Computed values

compound & space group & system & method & remark & result & experiment \\
\hline
wurtzite Ga0.75Sc0.25N with La on 2.08% of the cation sites & - & stress-free, one quasi-random Ga35Sc12LaN48 cell & HSE06 & not checked against measurements & lattice parameter a 3.289 Å; unit-cell dimension along the c axis 5.222 Å & - \\
layered hexagonal (held flat) AlN with Zn on 8.33% of the cation sites and O on 8.33% of the anion sites & - & stress-free, one quasi-random Al44Zn4N44O4 cell & r²SCAN+rVV10 & not checked against measurements & lattice parameter a 3.297 Å; unit-cell dimension along the c axis 4.176 Å & - \\
B1-phase Al$_{0.75}$Sc$_{0.25}$N with B occupying 2.08% of cation sites & - & fully relaxed Al$_{35}$Sc$_{12}$BN$_{48}$ supercell, one special quasi-random structure & r2SCAN & not checked against measurements & lattice parameter a 4.178 Å & - \\
polar orthorhombic (Pca21) Hf0.5Zr0.5O2 with La on 18.8% of the cation sites and compensating vacancies on 4.69% of the O sites & - & stress-free, one quasi-random Hf13Zr13La6O61 cell & PBEsol & not checked against measurements; the polar phase is strongly distorted & lattice parameter a 5.285 Å; b lattice parameter 5.132 Å; unit-cell dimension along the c axis 5.192 Å & - \\
layered hexagonal (held flat) AlN with Zn on 8.33% of the cation sites and Si on 8.33% of the cation sites & - & clamped to the wurtzite phase's (0001) plane at -1% biaxial strain, one quasi-random Al40Zn4Si4N48 cell & PBEsol & not checked against measurements & lattice parameter a 3.078 Å; unit-cell dimension along the c axis 4.538 Å & - \\
half-Heusler MgNiBi & F-43m & - & PBEsol & - & lattice parameter a 6.180 Å & a = 6.166 Å (cubic fluorite-like) \\
Al$_{0.75}$Sc$_{0.25}$N in the sodium chloride structure with Zn occupying 18.8% of the cation positions and 6.25% of the N positions left vacant to balance the charge & - & fully relaxed Al$_{27}$Sc$_{12}$Zn$_{9}$N$_{45}$ supercell, one special quasi-random structure & r2SCAN & not checked against measurements & lattice parameter a 4.234 Å & - \\
layered hexagonal (held flat) GaN with Sc on 16.7% of the cation sites, with the dopants filling adjacent basal planes in turn & - & stress-free, Ga40Sc8N48 cell & r2SCAN & - & lattice parameter a 3.396 Å; unit-cell dimension along the c axis 4.580 Å & - \\
4-formula-unit SrTiO$_{3}$ perovskite supercell with 1 Hf substituted for Ti & - & biaxially strained (001) film, ε = -1%, space group P1, pseudo-cubic frame with a ≤ b & LDA & not checked against measurements; functionals give different space groups; for one orientation of the dopants & lattice parameter a 3.864 Å; b-axis lattice constant 3.864 Å; length of lattice vector c 3.964 Å; V/Z 59.18 Å^3; avg. ∠M–X–M (X = anion linking MX₆ octahedra) 168.1 degrees & - \\
Ca-Ge co-doped wurtzite AlN with 25% Ca and 25% Ge on the cation sites & - & fully relaxed Al$_{24}$Ca$_{12}$Ge$_{12}$N$_{48}$ supercell, one special quasi-random structure & r²SCAN+rVV10 & not checked against measurements & lattice parameter a 3.279 Å; unit-cell dimension along the c axis 5.185 Å & - \\
B19 MoRh & - & - & r2SCAN & the lattice has imaginary phonons at 295 K in one or more functionals & lattice parameter a 4.4046 Å; b lattice parameter 2.7348 Å; length of lattice vector c 4.809 Å & - \\
cation-codoped polar orthorhombic HfO$_{2}$ containing Ga (12.5% of cation sites) and Nb (12.5% of cation sites) & - & fully relaxed Hf$_{24}$Ga$_{4}$Nb$_{4}$O$_{64}$ supercell, one special quasi-random structure & r²SCAN+rVV10 & not checked against measurements & lattice parameter a 5.257 Å; b lattice parameter 4.961 Å; unit-cell dimension along the c axis 5.011 Å & - \\
TaN & P$\bar{6}$m2, hexagonal & WC-type structure, under a constant hydrostatic tension of 2 GPa & r2SCAN & - & lattice parameter a 2.942 Å; length of lattice vector c 2.889 Å & - \\
Mg-Zr co-doped wurtzite AlN with 16.7% Mg and 16.7% Zr on the cation sites & - & (0001) film, +3% biaxial strain, one Al$_{32}$Mg$_{8}$Zr$_{8}$N$_{48}$ SQS & LDA & not checked against measurements & lattice parameter a 3.323 Å; unit-cell dimension along the c axis 4.776 Å & - \\
anatase-phase TiO$_{2}$ in which tin replaces 1 of the titanium atoms in 8 formula units & - & film with 0% equibiaxial strain in the (101) plane, P$\bar{4}$2m symmetry, axes labeled as in undistorted anatase & PBEsol & not checked against measurements & lattice parameter a 3.787 Å; b-axis lattice constant 3.787 Å; length of lattice vector c 9.752 Å; V/Z 34.97 Å^3 & - \\
8-formula-unit SrTiO$_{3}$ perovskite supercell with 1 Zn substituted for Sr & - & stress-free, space group Amm2, pseudocubic axes a ≤ b ≤ c & r²SCAN+rVV10 & not checked against measurements & lattice parameter a 3.841 Å; b-axis lattice constant 3.926 Å; length of lattice vector c 3.926 Å; V/Z 59.20 Å^3; avg. ∠M–X–M (X = anion linking MX₆ octahedra) 165.3 degrees; maximum lattice angle deviation from 90° 0.8 degrees & - \\
polar orthorhombic ZrO$_{2}$ (space group Pca2₁) & - & (001)-oriented film, +3% biaxial strain & r2SCAN & not checked against measurements & lattice parameter a 5.445 Å; b lattice parameter 5.224 Å; unit-cell dimension along the c axis 5.022 Å & - \\
anatase TiO2 with 1 Ca for Ti and 2 interstitial H in 16 formula units & - & lowest arrangement found, stress-free, space group C2, the ideal anatase cell's axes a ≤ b & LDA & not checked against measurements & lattice parameter a 3.752 Å; b-axis lattice constant 3.752 Å; length of lattice vector c 9.693 Å; V/Z 34.11 Å^3; maximum lattice angle deviation from 90° 0.3 degrees & - \\
Mg-Ta co-doped wurtzite GaN with 25% Mg and 12.5% Ta on the cation sites & - & fully relaxed Ga$_{30}$Mg$_{12}$Ta$_{6}$N$_{48}$ supercell, one special quasi-random structure & PBEsol & not checked against measurements & lattice parameter a 3.265 Å; unit-cell dimension along the c axis 5.228 Å & - \\
wurtzite Al0.67Sc0.33N with Ga on 8.33% of the cation sites & - & (0001) film at -2% biaxial strain, one quasi-random Al28Sc16Ga4N48 cell & LDA & not checked against measurements & lattice parameter a 3.183 Å; unit-cell dimension along the c axis 5.081 Å & - \\
wurtzite-structure Al$_{0.67}$Sc$_{0.33}$N with 6.25% anion-site occupancy by oxygen and 2.08% charge-compensating metal-site vacancies & - & fully relaxed Al$_{31}$Sc$_{16}$N$_{45}$O$_{3}$ supercell, one special quasi-random structure & r²SCAN+rVV10 & not checked against measurements & lattice parameter a 3.263 Å; unit-cell dimension along the c axis 4.998 Å & - \\
wurtzite AlN with Sc on 50% of the cation sites, with the dopants filling whole columns along c & - & stress-free, Al24Sc24N48 cell & LDA & - & lattice parameter a 3.409 Å; unit-cell dimension along the c axis 4.534 Å & - \\
(Y, F) co-doped rutile TiO$_{2}$ with 1 Y replacing Ti and 1 F replacing O in 8 formula units & - & most stable of the configurations tested, unstressed, monoclinic Cm, axes as in ideal rutile with a ≤ b & r²SCAN+rVV10 & not checked against measurements & lattice parameter a 4.681 Å; b-axis lattice constant 4.681 Å; length of lattice vector c 3.029 Å; V/Z 33.15 Å^3; maximum lattice angle deviation from 90° 2.8 degrees & - \\
perovskite SrTiO3 with 1 Zr for Ti in 4 formula units & - & (001) film clamped to the lattice of SrMoO3, space group P1, pseudocubic axes a ≤ b & r²SCAN+rVV10 & not checked against measurements; for one orientation of the dopants & lattice parameter a 3.961 Å; b-axis lattice constant 3.961 Å; length of lattice vector c 3.970 Å; V/Z 62.28 Å^3; avg. ∠M–X–M (X = anion linking MX₆ octahedra) 166.6 degrees; maximum lattice angle deviation from 90° 0.1 degrees & - \\
polar orthorhombic (Pca21) ZrO2 with Ga on 6.25% of the cation sites and compensating vacancies on 1.56% of the O sites & - & stress-free, one quasi-random Zr30Ga2O63 cell & LDA & not checked against measurements & lattice parameter a 5.197 Å; b lattice parameter 5.007 Å; unit-cell dimension along the c axis 5.029 Å & - \\
sphalerite-structure Al$_{0.83}$Sc$_{0.17}$N:Lu (12.5 at.% of cations) & - & fully relaxed Al$_{34}$Sc$_{8}$Lu$_{6}$N$_{48}$ supercell, one special quasi-random structure & r2SCAN & not checked against measurements & lattice parameter a 4.546 Å & - \\
sphalerite-structure ZnO:Mg (50 at.% of cations) & - & fully relaxed Zn$_{24}$Mg$_{24}$O$_{48}$ supercell, one special quasi-random structure & LDA & not checked against measurements & lattice parameter a 4.501 Å & - \\
ScGe & Cmcm, orthorhombic & cell edges c, a, b in order of increasing length & r2SCAN & - & lattice parameter a 4.013 Å; b lattice parameter 10.084 Å; length of lattice vector c 3.768 Å & a = 4.007, b = 10.06, c = 3.762 Å (powder, diffraction, on the paper's own axes) \\
hexagonal wurtzite Al$_{0.67}$Sc$_{0.33}$N having Zn on 6.25% of its cation sites and compensating vacancies on 2.08% of its N sites & - & fully relaxed Al$_{29}$Sc$_{16}$Zn$_{3}$N$_{47}$ supercell, one special quasi-random structure & LDA & not checked against measurements & lattice parameter a 3.257 Å; unit-cell dimension along the c axis 4.932 Å & - \\
perovskite-phase BaTiO$_{3}$ with 1 barium substituted for titanium and 1 oxygen vacancy for every 8 formula units & - & lowest-energy configuration found, zero stress, space group Cm, pseudocubic axes with a ≤ b ≤ c & PBEsol & not checked against measurements & lattice parameter a 4.014 Å; b-axis lattice constant 4.014 Å; length of lattice vector c 4.434 Å; V/Z 71.44 Å^3; avg. ∠M–X–M (X = anion linking MX₆ octahedra) 163.1 degrees; maximum lattice angle deviation from 90° 0.5 degrees & - \\
cation-codoped polar orthorhombic ZrO$_{2}$ containing La (6.25% of cation sites) and W (3.12% of cation sites) & - & fully relaxed Zr$_{29}$La$_{2}$WO$_{64}$ supercell, one special quasi-random structure & LDA & not checked against measurements & lattice parameter a 5.237 Å; b lattice parameter 5.056 Å; unit-cell dimension along the c axis 5.067 Å & - \\
B1-phase Al$_{0.67}$Sc$_{0.33}$N with La occupying 2.08% of cation sites & - & fully relaxed Al$_{31}$Sc$_{16}$LaN$_{48}$ supercell, one special quasi-random structure & PBEsol & not checked against measurements & lattice parameter a 4.249 Å & - \\